Task: estimate the r2SCAN+rVV10 result for CsBiFe2O5 [P4/mmm].
Answer: theoretical least direct gap 1.79 eV

Q: What does r2SCAN meta-GGA give for SrSc2ThO6 [P4/mmm]?
A: The density is 6.37 g/cm³ and the cohesive energy is 6.90 eV/atom.

Q: What does r2SCAN meta-GGA give for Sc3MnC4 [Immm]?
A: The volume is 11.4 Å³ per atom.

Task: estimate the r2SCAN+rVV10 result for orthorhombic mercuric oxide.
Answer: volume 16.7 Å³ per atom
Experimentally, it has a volume of 16.07 Å³/atom (diffraction).

Q: What does r2SCAN meta-GGA give for AgCu3O4 [R-3]?
A: The density is 7.12 g/cm³, the energy above competing phases is 123 meV/atom and the cohesive energy is 3.75 eV/atom.

Q: What does G0W0 from r2SCAN, before the exciton give for MgHSCl [P6_3mc]?
A: The theoretical band gap by G0W0, before the exciton is 6.32 eV.

Q: What does r2SCAN+U give for K2MgCrF6 [P4/mmm]?
A: The volume is 13.6 Å³ per atom.

Q: What does r2SCAN+rVV10 give for PbSnS2 [P2_1/m]?
A: The volume is 25.3 Å³ per atom.

Q: What does r2SCAN+rVV10 give for La4BiO4I [C2/m]?
A: The formation energy is -3.12 eV per atom.

Task: estimate the r2SCAN+U result for CsCoO2 [Cc].
Answer: density 4.31 g/cm³

Task: estimate the DFT (PBE) result for HfIrSi [Pnma].
Answer: shear modulus 113.3 GPa and Young's modulus 289 GPa

Task: estimate the r2SCAN meta-GGA result for Pa2OsAs [R-3m].
Answer: volume 23.6 Å³ per atom